Calculated properties

formula & space group & case & theory & remark & result & experiment \\
\hline
HfWO4 & Cmmm & -2% uniaxial strain along [001] & DFT-PBE & - & V/N 12 A^3/atom & - \\
Zr2N2S & P63/mmc & - & HSE03 & - & calculated E$_{g}$ 1.2 eV & Zr2N2S (P63/mmc): optical gap = 2.9 eV (film, nanostructure, 99 nm, ellipsometry) \\
In2Ga2SSe3 & P3m1 & -2% uniaxial strain along [11-20] & PBE+D3(BJ) & - & V/N 26 A^3/atom & - \\
tantalum tungsten carbide (Ta$_{5}$WC$_{6}$) & C2/m, no. 12 & - & PET-OMat-S (machine-learned potential) & without LO-TO splitting & highest phonon wavenumber at q = 0 (without LO–TO splitting) 655 1/cm & - \\